Calculated properties

| formula | space group | case | functional | result | expt. |
|---|---|---|---|---|---|
| SrMgAl3 | I-4m2 | neutral Mg interstitial, 45-atom cell | optB88-vdW | density of states N(E) averaged over approximately EF ± 0.4 eV 0.317 states/eV per atom | - |
| Pb2SSe | Pm | neutral Se-on-S antisite (site 1 of 3), 24-atom cell | HSE | calculated widest band gap in the vicinity of the Fermi level 0.605 eV; calculated gap between the highest occupied and lowest unoccupied levels 0.605 eV | undoped PbS0.5Se0.5 (alloy, Fm-3m): band gap = 0.33 eV (300 K) |
| cubic PuO₂ (plutonium(IV) oxide) | Fm-3m | phosphorus replacing oxygen (P_O), P doping level: 3.12% | GGA-PBEsol | unit cell dimension a 5.350 Å; average bond length at the dopant site (4 nearest neighbors) 2.501 Å; relative change in mean atomic volume 1.955 % | - |
| YRu4As12 | Im-3 | - | r²SCAN | volume per atom 18.2 Å³/atom | - |
| cubic Fe₃Al (triiron aluminide) | Fm-3m | platinum replacing iron (Pt_Fe) (next to 4 Al and 4 Fe), Pt doping level: 8.33% | PBEsol+DMFT | maximum long-time d-shell magnetic moment in the paramagnetic phase 2.366 μ_B; largest instantaneous d-shell magnetic moment 2.643 μ_B | - |
| Hf2PtSe4Te2 | - | neutral Te-on-Se antisite (site 2 of 4) in a sheet, 27-atom cell | HSE | calculated widest band gap in the vicinity of the Fermi level 0.762 eV; calculated gap between the highest occupied and lowest unoccupied levels 0.762 eV | - |
| tetragonal CdLiPSe₄(100) slab | I-4 | slab thickness = 6.2 Å | LDA | valence band maximum below the vacuum level 6.03 eV | - |
| Mn2GeS4 | I41/amd | As substituting for S, 1 in 16 | GGA-PBEsol | unit cell dimension a 6.932 Å; lattice constant c 9.819 Å; average bond length at the dopant site (4 nearest neighbors) 2.424 Å; relative change in mean atomic volume 0.647 % | - |